DFT results

## LaBiAl2O6 in R32, -1.5% biaxial strain in the (0001) plane
DFT (PBE) results
lattice constant a: 5.331 Å
lattice constant c: 13.24 Å
density: 7.609 g/cm³
mean distance to the nearest neighbour: 2.011 Å
shortest distance from O to its first shell of neighbours: 1.905 Å
longest distance from O to its first shell of neighbours: 1.914 Å

## WNb2TaC4 in Pmm2, orthorhombic, +3% (001) biaxial strain
DFT (PBEsol) results
longest distance from C to its first shell of neighbours: 2.293 Å
strain normal to the (001) plane: -1.844 %

## WMoSe4 in P-6m2
vdW-DF-cx results
calculated band gap: 0.95 eV
lab value: Mo0.5W0.5Se2 (monolayer, P63/mmc): optical gap = 1.57 eV (monolayer, 300 K, photoluminescence)

## GeTa4C4Sn in P3m1, +3.38% shear strain between [11-20] and [1-100]
MACE-MPA-0 (machine-learned potential) results
energy relative to the unstrained cell: 1.061 meV/atom
shear stress: 0.643 GPa

## wurtzite MgTe in P6_3mc, hexagonal, P = 3 GPa
DFT (PBEsol) results
change in volume: -6.869 %

## Bi2Te3, sheet, +1% biaxial strain in its plane
r2SCAN meta-GGA results
ionization potential: 5.64 eV

## fcc Pt
MS2 results
elastic constant C44: 71.88 GPa
lab value: C44 = 76.5 GPa (single crystal, 300 K)

## ZrTaSi2 in P21/m, -2.4% uniaxial strain along [001]
MS2 results
calculated band gap: 0.00 eV

## Mg2ScTa in Pmm2, +0.8% biaxial strain in the (001) plane
DFT (PBEsol) results
density of states within about 0.2 eV of the Fermi level: 0.936 states/eV per atom
energy relative to the unstrained cell: 0.528 meV/atom
mean in-plane stress, positive in tension: 0.799 GPa

## InSn in Pm-3m
DFT (PBE) results
density of states within about 0.2 eV of the Fermi level: 0.509 states/eV per atom
mean Fermi velocity: 13.39 10⁵ m/s

## WSiC2 in R3m, rhombohedral
PET-OMat-S (machine-learned potential) results
remark: without LO-TO splitting
top optical phonon: 760 cm⁻¹

## GeSn2N4 in Pm, monoclinic, P = 6 GPa
DFT (PBE) results
mean electron mass: 0.18 electron masses

## Pd3CoGe2Si2 in Pm, monoclinic
LDA (VWN) results
calculated band gap: 0.00 eV

## ordered In0.8Al0.2As in Cm, monoclinic, uniaxial strain ∥ [010]: +1.5%
DFT (PBEsol) results
lattice constant a: 14.05 Å
lattice constant b: 4.314 Å
lattice constant c: 10.37 Å
density: 5.251 g/cm³
mean distance to the nearest neighbour: 2.568 Å
shortest distance from In to its first shell of neighbours: 2.627 Å

## B4N3Sb in Pmm2, orthorhombic
PET-OMAD-S (machine-learned potential) results
volume: 8.4 Å³ per atom

## In3GaSe3S in P3m1, +2% biaxial strain in the (0001) plane
r²SCAN+D3(BJ) results
strain normal to the (0001) plane: -1.325 %